Zn2HgSbI3 (Pm)
functional: GGA-PBEsol
formation energy: -0.41 eV per atom

Pt1 S3 Se1 Sn1 (Pm, no. 6)
functional: RS-DDH
theoretical band gap: 1.43 eV

Cs2BaCaZnSe4 (Cm)
functional: GGA-PBEsol
bulk modulus: 18 GPa

Mo1 V4 (R-3m, no. 166), at 16 gigapascals
functional: GGA-PBEsol
lowest optical phonon at the zone centre (negative if imaginary): 227.0 cm⁻¹

CdZn3Se4 (P-43m)
functional: PET-MAD-S 1.6 (machine-learned potential)
mean lattice thermal conductivity at 300 K: 9.265 W/(m K)
mean lattice thermal conductivity at 300 K with a single isotope of each element: 9.575 W/(m K)

GaAl3Sb2As2 (Pmm2)
functional: HSE
volume: 26.0 Å³ per atom

MgGeO3 (P21/m), +1.2% biaxial strain in the (001) plane
functional: rVV10
remark: without LO-TO splitting
highest zone-center phonon frequency: 801 cm⁻¹
lab value: unstrained MgGeO3 (R-3): highest zone-centre phonon 719 cm⁻¹ (powder, 293 K, Raman spectroscopy)

ordered Cd0.2Zn0.8Se0.8Te0.2 (Imm2, no. 44)
functional: PBE0
theoretical band gap: 2.22 eV

MgScCu2 (Fm-3m), +2% biaxial strain in the (111) plane, other dimensions held
functional: HSE
remark: without LO-TO splitting
highest zone-center phonon frequency: 258 cm⁻¹

4H-Ag (P6_3/mmc, no. 194), +2% equibiaxial strain in (0001), other strain components zero
functional: r²SCAN
mean distance to the nearest neighbour: 2.917 Å
shortest distance from Ag to its first shell of neighbours: 2.917 Å
longest distance from Ag to its first shell of neighbours: 2.968 Å

As2 Ca1 P2 Pd2 (Immm, no. 71)
functional: r²SCAN
formation energy: -0.50 eV per atom

In1 Li1 Se2 (I4_1/amd, no. 141)
functional: GGA-PBEsol
lowest optical phonon at the zone centre (negative if imaginary): 39.71 cm⁻¹